First-principles data

HISS run on tetragonal Ag2ZnSiS4 [I-4], +1.6% uniaxial strain along [110], other dimensions held finished: calculated direct gap Eg,dir = 3.554 eV, total energy per atom referenced to zero strain = 1.729 meV/atom, uniaxial tensile stress (negative in compression) = 1.625 GPa [experiment: unstrained Ag2ZnSiS4 (monoclinic, Pc): band gap 3.28 eV (direct)]
HSE06 run on monoclinic Ca2V2O7 [C2/m] finished: calculated direct gap Eg,dir = 4.935 eV [experiment: Ca2V2O7 (P-1): band gap 2.67 eV (powder, UV-visible absorption edge)]
HSE06 run on hexagonal CsS [P-6m2] finished: calculated direct gap Eg,dir = 3.046 eV
HSE06 run on monoclinic ScGe2SbSeS4 [Cm] finished: calculated direct gap Eg,dir = 1.250 eV
DD-PBE0 run on tetragonal BeHg3S4 [I-42m] finished: calculated direct gap Eg,dir = 1.242 eV
HSE06+D3(BJ) run on monoclinic BiSbSTe2 [Cm], +2% uniaxial strain along [010] finished: calculated direct gap Eg,dir = 0.689 eV
HSE06 run on HgCd4Se5 [R3m] finished: calculated direct gap Eg,dir = 0.969 eV
ωB97X run on orthorhombic TiSnSe4 [P2221], on the lattice of TiSnS4 finished: calculated direct gap Eg,dir = 6.152 eV